Compound, Symmetry, System, Method, Calculated energy band gap [eV], expt.
Ba3Pb2O7, Fmmm, on the lattice of Ba3Ti2O7, PBEsol, 0.64, -
spinel Co₂SiO₄, -, ferromagnetic, PBE, 0.00, -
ordered GaAs₀.₇₅P₀.₂₅, P-43m, -, PBE, 0.47, "GaAs0.75P0.25 (alloy, F-43m): band gap 1.72 eV (film, photoluminescence)"
SrAl₂SnO₆, R32, -, HSE06@PBE, 2.07, -